DFT results

rock-salt tantalum carbide / r2SCAN-L / heat of formation: -0.61 eV/atom [experiment: formation enthalpy = -144.1 kJ/mol (compiled thermochemical value)]
RhSi [P21/c] / PET-OMat (a learned potential that was trained on PBE), at its own relaxed structure and not DFT's / heat of formation: -0.80 eV/atom [experiment: RhSi (P213): formation enthalpy = -0.63312 eV/atom]
InSb2Se4Br [C2/m] / optB88-vdW / heat of formation: -0.42 eV/atom
intermetallic LuAu2 [I4/mmm, No. 139] / PBE / heat of formation: -0.85 eV/atom
defect chalcopyrite cadmium indium telluride [I-4, No. 82] / LAK / heat of formation: -0.56 eV/atom
ruthenium titanium germanide (Ru2TiGe) [Fm-3m, No. 225] / PET-OMat (a learned potential that was trained on PBE), at its own relaxed structure and not DFT's / heat of formation: -0.68 eV/atom
wakefieldite (cerium vanadate) / SCAN / heat of formation: -3.27 eV/atom
BGSe [Pc, No. 7] / PBE+D3 / heat of formation: -0.87 eV/atom
Ti2AlC MAX phase [P6_3/mmc, No. 194] / vdW-DF2 / heat of formation: -0.65 eV/atom
intermetallic NbPt3 [P2_1/m, No. 11] / HSE06, corrected for spin-orbit coupling / heat of formation: -0.77 eV/atom
2H-WSe2 [P63/mmc] / optB86b-vdW / heat of formation: -0.55 eV/atom [experiment: formation enthalpy = -185.5 kJ/mol (powder, 298.15 K, fluorine combustion calorimetry)]
cesium mercury selenide (Cs2HgSe2) [Pbam, No. 55] / HSEsol / heat of formation: -0.99 eV/atom